Within r²SCAN, Al4AsSb3 (Pmm2) is found to have a ρ of 4.107 g/cm³, a nearest-neighbor distance averaged over all atoms of 2.575 angstrom, a unit-cell parameter a of 4.282 angstrom, a cell parameter along the b axis of 8.572 angstrom, a c-axis lattice parameter of 6.038 angstrom and a mean bond length between the Al site and its 4 nearest neighbours of 2.622 angstrom.
TiAl3-type TaNi3 (under biaxial strain of -3.6% in the (001) plane) was studied in r²SCAN, where its mean atomic volume equals 11.6 Å3/atom. In experiments on unstrained TaNi3 (I4/mmm), the volume is 12.26 Å³/atom (diffraction).